DFT (PBEsol) run on tetragonal ordered Hf0.6Zr0.4O2 in I4/mmm finished: average volume per atom = 11 Å3/atom
DFT (PBEsol) run on KAg2I3 in Cmcm finished: formation energy per atom = -0.8 eV/atom
DFT (PBEsol) run on Zn6SeS2Te3 in P31m, -0.8% biaxial strain in the (0001) plane finished: strain along the (0001) plane normal = 0.466 %
MACE-MPA-0 (machine-learned potential) run on orthorhombic Hf2NbO8Zr in Pmm2, ε_[001] = -1.2%, uniaxial finished: average volume per atom = 11 Å3/atom
DFT (PBEsol) run on orthorhombic MnRb2Te2 in Ibam, [001], [100] shear strain component = +3% finished: total magnetic moment per atom = 1.0 μ_B/atom
GFN1-xTB (tight binding) run on orthorhombic ordered Ge0.0625Si0.9375 in Amm2, +0.5% (010) biaxial strain finished: electron effective mass m* = 0.35 m0
r2SCAN meta-GGA run on cubic perovskite LaO3Sc in Pm-3m finished: Voigt–Reuss–Hill shear modulus = 97.07 GPa, Young's modulus (Voigt–Reuss–Hill average) = 245.0 GPa, elastic stiffness constant C11 = 349.5 GPa, elastic stiffness constant C12 = 82.70 GPa, elastic stiffness constant C44 = 78.31 GPa
rev-vdW-DF2 run on rhombohedral GeMo2PbTe6 in R3, +3% biaxial strain parallel to (0001), zero out-of-plane strain finished: avg. NN distance r_NN = 2.811 Å, min. Pb–1NN distance = 3.181 Å, longest center-to-vertex distance in the Pb coordination polyhedron = 3.737 Å
DFT (PBEsol) run on monoclinic AgHgS3Sb in Cc finished: directional harmonic mean hole mass ⟨1/m_h*⟩⁻¹ = 0.491 m0
DFT (PBE) run on tetragonal Ba2CaMoO6 in I4/m finished: average volume per atom = 15 Å3/atom; vs expt.: Ba2CaMoO6 (Fm-3m): volume 14.71 Å³/atom (diffraction)
DFT (PBE) run on monoclinic LaLuO3 (lanthanum lutetium oxide) in P21/m, -1% (001) biaxial strain finished: calculated minimum direct energy gap = 3.931 eV; vs expt.: unstrained LaLuO3 (perovskite, Pnma): optical gap 5.6 eV
DFT-LDA run on α-O8P2Sr3 in R-3m, +0.8% (0001) biaxial strain (remark: without LO-TO splitting) finished: ω_max(Γ) = 1053 cm⁻¹; vs expt.: unstrained O8P2Sr3 (R-3m): highest zone-centre phonon 1071 cm⁻¹ (powder, Raman)
DFT (PBE) run on double perovskite BaLaMn2O6, ferromagnetic configuration finished: formation energy per atom = -2.4 eV/atom
HSE06@PBE run on monoclinic ordered Ge0.5Si0.5O2 in C2, ε_[001] = -0.5%, uniaxial finished: calculated E_g = 6.0 eV
DFT-LDA run on tetragonal CoGa2Ru in P4/mmm, at p = 6 GPa finished: electronic DOS in a window of about ±0.2 eV centered on the Fermi energy = 0.537 states/eV per atom, average electron speed at the Fermi level = 3.821 10⁵ m/s
DFT (PBE) run on GaAlWO6 in P-421m finished: calculated minimum direct energy gap = 1.379 eV
PET-OMat-S (machine-learned potential) run on rhombohedral AuO2P in R-3m finished: average volume per atom = 13 Å3/atom
DFT-LDA run on orthorhombic Ag5NiSn2 in Pmm2, at p = 3 GPa finished: electronic DOS in a window of about ±0.2 eV centered on the Fermi energy = 0.327 states/eV per atom
PBEsol+D3(BJ) run on monoclinic Cu2SSe3SnZn in Cm, +3% (001) biaxial strain finished: average volume per atom = 22 Å3/atom
DFT (PBEsol) run on monoclinic In3N6ScY2 in C2, +2.4% uniaxial deformation along [001], cell otherwise fixed finished: strain-induced change in total energy = 6.927 meV/atom, uniaxial stress (tension positive) = 7.200 GPa
PBE+U run on Cs3Cr2F9 in P63/mmc finished: average volume per atom = 20 Å3/atom
PBE+U run on CsMnSe2O8 in C2 finished: largest local spin magnetic moment μ_spin = 3.940 Bohr magnetons
DFT (PBEsol) run on tetragonal GdSi4Y in I-4m2, [001], [100] shear strain component = +1.12% finished: electronic DOS in a window of about ±0.2 eV centered on the Fermi energy = 0.473 states/eV per atom, spin polarization near E_F = -13.32 %, largest local spin magnetic moment μ_spin = 6.722 Bohr magnetons, strain-induced change in total energy = 0.200 meV/atom, τ = 0.311 GPa
PET-OMat-S (machine-learned potential) run on cubic Mg2Pb (dimagnesium plumbide) in Fm-3m, +2% uniaxial deformation along [110], cell otherwise fixed finished: lowest Γ-point phonon frequency excluding acoustic modes (imaginary reported as negative) = 151.6 cm⁻¹
PET-OMAD-S (machine-learned potential) run on tetragonal H2SiTe in P4/mmm finished: formation energy per atom = 0.2 eV/atom
HSE06@PBE run on ilmenite CdSnO3 in R-3, +2.4% uniaxial strain along [0001] finished: calculated E_g = 2.7 eV; vs expt.: unstrained CdSnO3 (ilmenite, R-3): band gap 3.07 eV
PW91 run on Hf4Ti2CN5 in P-3m1 finished: formation energy per atom = -1.7 eV/atom
DFT (PBE) run on orthorhombic TiSiO4 (titanium orthosilicate) in Cmmm, ε_[100] = -2.25%, uniaxial (remark: doubtful) finished: ε(0) = 61; vs expt.: Ti0.5Si0.5O2 (alloy): static permittivity 23 (sol-gel film calcined at 600 C, 0.5 kHz to 13 MHz, approximate)
DFT (PBE) run on orthorhombic GaNi2Zn in Pmm2, +1.5% uniaxial deformation along [001], cell otherwise fixed finished: avg. NN distance r_NN = 2.510 Å, min. Ga–1NN distance = 2.486 Å, longest center-to-vertex distance in the Ga coordination polyhedron = 3.036 Å
vdW-DF-cx run on monoclinic ordered Sn0.375Ge0.625 in Pm finished: average volume per atom = 28 Å3/atom
r2SCAN meta-GGA run on hexagonal AlInS3 in P63/mmc finished: directional harmonic mean hole mass ⟨1/m_h*⟩⁻¹ = 0.916 m0
TPSS run on hexagonal Au2Ba in P6/mmm finished: formation energy per atom = -0.7 eV/atom